Calculated properties

r²SCAN run on In2PAs (No. 115) finished: formation enthalpy = -0.38 eV atom⁻¹
MS2 run on Ni3AgCu2Bi2 (No. 25) finished: D(E) averaged from about 0.2 eV below to about 0.2 eV above E_F = 0.608 states/eV per atom
PBEsol+U run on CaCr2O4 (calcium chromite) (No. 227), spin polarisation off (remark: doubtful: it includes the strain energy of another functional's geometry) finished: ΔE vs. ferromagnetic start = 3011 meV per Cr atom
PBE run on YAlO3 (I4/mcm) finished: theoretical direct band gap = 3.732 eV
PBEsol run on HgGeBr5Cl, 2D sheet (remark: doubtful) finished: conduction band minimum below the vacuum level = 5.32 eV
MACE-MPA-0 (machine-learned potential) run on Ti2PtNiSn2 (No. 160) finished: formation enthalpy = -0.67 eV atom⁻¹
PBEsol run on Mg3SeTe2 (No. 156), (0001) in-plane biaxial strain of +1% finished: frequency of the lowest Γ-point optical mode (negative values denote imaginary frequencies) = 33.67 1/cm, ⟨ε_∞⟩ = 5.391, direction-averaged n(0) = 2.322
PBEsol run on BeCd3Zn2S6 (P3m1) finished: calculated density = 4.398 g/cm³, nearest-neighbor distance averaged over all atoms = 2.334 Å, a = 3.872 Å, c lattice constant = 19.46 Å, average Be-site bond length (4 nearest neighbors) = 2.251 Å
HSE06@PBE run on NaAuF4 (sodium tetrafluoroaurate(III)) (No. 140) finished: theoretical direct band gap = 4.112 eV
PBE run on WNiGe (No. 129) finished: calculated density = 12.62 g/cm³, nearest-neighbor distance averaged over all atoms = 2.437 Å, a = 3.512 Å, c lattice constant = 6.722 Å, average W-site bond length (13 nearest neighbors) = 2.891 Å
PBE run on LaInO3 (R-3c), +2% uniaxial strain along [0001] finished: volume = 14.8 Å^3/atom [lab value: unstrained LaInO3 (Pnma): volume = 13.97 Å³/atom (295 K, diffraction)]
LDA run on MgCdZn2O4 (No. 6), (001) in-plane biaxial strain of +0.8% finished: direction-averaged hole mass m_h (harmonic mean) = 0.423 m₀
PBEsol run on rock-salt lithium chloride finished: ⟨ε_∞⟩ = 3.071, direction-averaged n(0) = 1.753, refractive index difference n_e − n_o = 0.000 [lab value: electronic permittivity = 2.75 (optical), refractive index = 1.646 (extrapolated to infinite wavelength)]
HSE06@PBE run on Na3AlCSe (No. 46), (001) in-plane biaxial strain of -1% finished: theoretical E_gap = 1.24 eV
PBE run on Nb2ZrC (No. 194) finished: D(E) averaged from about 0.2 eV below to about 0.2 eV above E_F = 1.053 states/eV per atom
r²SCAN run on ScGa2AlO6 (No. 146) (remark: doubtful) finished: direction-averaged hole mass m_h (harmonic mean) = 2.072 m₀
PBE run on Ga5AlP6 (P3m1), +1% biaxial strain in the (0001) plane finished: E(ε) − E(0) = 2.399 meV atom⁻¹, direction-averaged in-plane stress σ_ip (positive for tension) = 1.803 GPa
PBEsol run on Ru2Ni3Zn (P4/mmm), on the lattice of Fe2Ni3Zn finished: nearest-neighbor distance averaged over all atoms = 2.478 Å, average Ru-site bond length (12 nearest neighbors) = 2.514 Å
PBE run on Ni2Zn3Ge (No. 227) finished: volume = 13.5 Å^3/atom
PBEsol run on BaCrSb2 (No. 139), under 6 GPa finished: relative volume variation = -10.10 %
PBE run on Ga5As3Sb2 (No. 8), (001) in-plane biaxial strain of -0.75% finished: longest As–X distance (X = first-shell neighbor) = 2.524 Å, ε_⊥ (normal to the (001) plane) = 0.548 %
TPSS run on Sr2Ga3Al5 (No. 3), uniaxially strained by -3.6% along [001] finished: D(E) averaged from about 0.2 eV below to about 0.2 eV above E_F = 0.228 states/eV per atom
PBEsol run on WMoMnB2 (No. 65) finished: theoretical E_gap = 0.00 eV
GFN1-xTB (tight binding) run on Ti (titanium) (No. 225) finished: Voigt–Reuss–Hill shear modulus = 61.58 GPa, E_VRH = 162.9 GPa, elastic stiffness c11 = 222.5 GPa, elastic stiffness c12 = 118.4 GPa, elastic stiffness c44 = 68.89 GPa [lab value: Ti (P63/mmc): shear modulus = 43.8 GPa (293 K, isotropic aggregate); Ti (hcp, P63/mmc): Young's modulus = 106 GPa]